DFT results

## Ga$_2$NbO$_8$Ta (space group Cm, monoclinic)
HSE06+BSE results
binding energy of the lowest direct exciton: 1.113 eV
energy of the lowest bright exciton: 4.646 eV
refractive index at 589 nm with excitons: 2.119

## SnS (space group Pnma), +1.2% uniaxial strain along [001]
PBEsol on HSE06 bands + SOC results
electron mobility at 300 K (mean over directions): 373.2 cm²/(V s)
electron mobility at 300 K (along the stress): 366.8 cm²/(V s)
electron mobility at 300 K (across the stress, on average): 376.4 cm²/(V s)
hole mobility at 300 K (mean over directions): 214.5 cm²/(V s)
hole mobility at 300 K (along the stress): 252.9 cm²/(V s)
hole mobility at 300 K (across the stress, on average): 195.2 cm²/(V s)
measured: unstrained SnS (Pnma): hole mobility 90 cm²/(V s) (295 K); unstrained SnS (orthorhombic, Pnma): electron mobility 13 cm²/(V s)

## AlH$_5$Rb$_2$ (space group P4/mmm, tetragonal)
LDA results
remark: without LO-TO splitting
highest zone-center phonon frequency: 1480 cm-1

## Ge$_2$HfTe$_2$Ti (space group P4mm, tetragonal)
rMS-RPBEl results
volume: 20.1 Å³/atom

## Al$_3$CuTi$_2$ (space group R$\bar{3}$m, rhombohedral), biaxially strained by +2.25% in the (11$\bar{2}$0) plane
MACE-MPA-0 (machine-learned potential) results
volume: 15.8 Å³/atom

## β-Y2Si2O7 (space group C2/m)
SevenNet-l3i5 (machine-learned potential) results
volume: 13.4 Å³/atom
measured: volume 12.92 Å³/atom (280 K, diffraction)

## Al$_2$GaIn$_2$Sb$_5$ (space group R3m, rhombohedral), at 0.5 GPa
GAM results
lowest optical phonon at the zone centre (negative if imaginary): 26.17 cm⁻¹

## MoS$_4$Te$_4$W$_3$ (space group P3m1, trigonal), biaxially strained by -1% in the (0001) plane
rVV10 results
lowest optical phonon at the zone centre (negative if imaginary): 14.46 cm⁻¹